{"compound": "Ag", "space_group": "I4/mmm", "method": "PBE", "density of states within about 0.4 eV of the Fermi level [states/eV per atom]": 0.282}
{"compound": "AgAuF4", "space_group": "I4/mcm", "observed": "volume = 15.12 Å³/atom (diffraction)", "method": "r2SCAN", "volume [Å³ per atom]": 14.6}